Formula; Space group; Case; Theory; Cell volume per atom [A^3/atom]; measured
Co₄SiGe₃; R3; -; GGA-PBEsol; 11.6; -
TiTaCN; R3m; -; GGA-PBEsol; 10.2; -
Er2Ni12As7; P-6; -; GGA-PBE; 13.7; volume 13.69 Å³/atom (diffraction)
CaI₂; P6₃mc; -; DFT-LDA; 37.2; -
VAl; P6̄m2; +0.75% biaxial strain in the (0001) plane; MACE-MPA-0 (machine-learned potential); 14.8; -
Pb₂Cs₂Br₅I; Cmmm; +0.8% biaxial strain in the (010) plane; DFT-LDA; 40.2; -
Pd₄LaGd; F4̄3m; +1% biaxial strain in the (001) plane; GGA-PBEsol; 19.0; -
anti-CdCl2-type Cs₂O; R3̄m; at 4 GPa; GGA-PBEsol; 26.8; Cs2O (R-3m) at ambient pressure: volume 33.10 Å³/atom (diffraction)
Zn₂Ni₁₁O₁₃; Immm; -; PBE+U; 9.5; -
MoVSe₃S; P3m1; -; PBE+D3(BJ); 18.8; -
Zn₂CuO₃; P3m1; -; vdW-DF-C09; 11.6; -
CdHgTe2; R3m; -1% uniaxial strain along [1-100]; Stillinger-Weber (force field); 33.7; -
In₅P₄As; I4̄; -; PET-OMAD-S+D3(BJ) (machine-learned potential); 25.2; -
SnGe₄SiN₈; C2/m; -1.2% biaxial strain in the (010) plane; PET-OMAD-S (machine-learned potential); 10.0; -
Pb2ZrTiO6; I4mm; +2% biaxial strain in the (001) plane; GGA-PBEsol; 13.5; -
Li2CuN; P3m1; -; GGA-PBE; 11.3; -
theta-Ni2Si; P63/mmc; at 6 GPa; r²SCAN; 10.4; Ni2Si (P63/mmc) at ambient pressure: volume 10.51 Å³/atom (diffraction)
TaTiC; R3m; -; MACE-MPA-0 (machine-learned potential); 13.5; -
Sn₂MoTaS₈; Pmm2; -; r2SCAN+D3(BJ); 21.1; -
SnK₂BrClI₄; I4mm; -; PET-MAD-S 1.6 (machine-learned potential); 38.3; -
Ga₄In₄Sb₃As₅; P3m1; -; MACE-MPA-0 (machine-learned potential); 29.1; -
Al₆NbTi; Cmmm; -1% uniaxial strain along [100]; optB88-vdW; 16.1; -
ZnS; P3m1; -3.6% biaxial strain in the (0001) plane; Stillinger-Weber (force field); 19.2; unstrained ZnS (P63mc): volume 19.81 Å³/atom (diffraction)
rock-salt LiBr; Fm3̄m; at 3 GPa; PBE+D4; 18.4; LiBr (Fm-3m) at ambient pressure: volume 20.81 Å³/atom (diffraction)